Computed values

[r²SCAN+SOC] SbScSr [P4/nmm], (100) surface, 4.5 Å thick (remark: doubtful: the gap is so narrow that the bands may be crossed or inverted): calculated bandgap energy = 0.13 eV
[HSE06] Zr2AuZn [P4/mmm]: calculated bandgap energy = 0.00 eV
[HSE06] Al2CuGaHf3Rh2 [Cm], neutral missing Rh atom, 27 atoms per supercell, pure elements as reference (remark: doubtful: it includes the strain energy of another functional's geometry): ΔE_f = 3.13 eV
[HSE06] B11 TiAu [P4/nmm], Sc substituting for Au, 1 in 16: density of states N(E) averaged over approximately E_F ± 0.4 eV = 0.429 states/eV per atom
[HSE12s] lutetium oxybromide (LuOBr), two-dimensional structure: CBM depth below vacuum = 2.90 eV
[PET-OMat-S+D3(BJ) (machine-learned potential)] As2S3 [C2/m]: cell volume per atom = 20.8 A^3/atom; vs lab value: As2S3 (P21/c): volume 23.38 Å³/atom (diffraction)
[MACE-MPA-0 (machine-learned potential)] Ba2YInAg2S2Se4 [C2/m] (remark: doubtful: the cell and its end members may not have kept one structure): E_mix (ref. BaYAgSSe2 and BaInAgSSe2, both Cmcm) = -7.297 meV atom⁻¹
[HSE06] alpha-BaZrP2O8 [C2/m], N substituting for O (site 3 of 3), 1 in 24: a = 8.710 Å, cell parameter along the b axis = 5.345 Å, cell parameter along the c axis = 7.939 Å, mean dopant–nearest-neighbour distance = 1.636 Å, atomic volume change ΔΩ/Ω_0 = 1.381 %